Simulation summary

LDA gives h-magnesium oxide a volume of 10.7 Å³/atom. In experiments on MgO (Fm-3m), the volume is 9.33 Å³/atom (diffraction). PBEsol gives Mg6ZnO7 (C2/m, no. 12) (ε_biax = -1% in the (100) plane) a lattice constant a of 9.935 Å, a lattice constant b of 2.955 Å, a lattice constant c of 8.858 Å, a density of 4.147 g/cm³, a mean distance to the nearest neighbour of 2.085 Å and a shortest distance from Zn to its first shell of neighbours of 2.111 Å. HSE06 predicts that gadolinium oxyselenide (Gd2O2Se) (P-3m1, no. 164) ([0001] axis strained uniaxially by +0.75%) has a largest spin moment on one atom of 6.872 μB. MACE-MPA-0 (machine-learned potential) gives Cr2WHfN4 (P3m1, no. 156) a shear modulus (Hill average) of 108.6 GPa, a Young's modulus (Hill average) of 286.2 GPa, an elastic constant C11 of 399.7 GPa, an elastic constant C12 of 156.0 GPa, an elastic constant C13 of 196.7 GPa and an elastic constant C33 of 474.4 GPa. PBE gives HfVOs4 (P6_3/mmc, no. 194) a formation energy of -0.09 eV/atom. r²SCAN gives LuCu4Al8 (I4/mmm, no. 139) (ε_biax = -0.5% in the (001) plane) a calculated band gap of 0.00 eV. PET-MAD-S 1.6 (machine-learned potential) predicts that CsKCa2As2 (Pmmm, no. 47) has a formation energy of -0.77 eV/atom. SCAN gives titanium (Ti) (P6/mmm, no. 191) a density of states within about 0.2 eV of the Fermi level of 0.878 states/eV per atom and a mean Fermi velocity of 2.164 10⁵ m/s. GLLB-SC predicts that low quartz (silica) has a calculated band gap of 9.97 eV. Measurements on it find a band gap of 9.0 eV (quartz, approximate). PBEsol gives CoCuAl4 (P4/mmm) a density of 4.192 g/cm³, a mean distance to the nearest neighbour of 2.444 Å, a lattice constant a of 4.131 Å, a lattice constant c of 5.348 Å and a mean distance from the Co site to its 10 nearest neighbours of 2.484 Å. optB88-vdW gives NaFeSn2O6 (C2/c) (+1.6% biaxial strain in the (001) plane, other dimensions held) (remark: not the ground state) a largest spin moment on one atom of 4.023 μB. GLLB-SC gives Ge3SSeTe (P3m1) a mean electron effective mass of 0.29 m_e.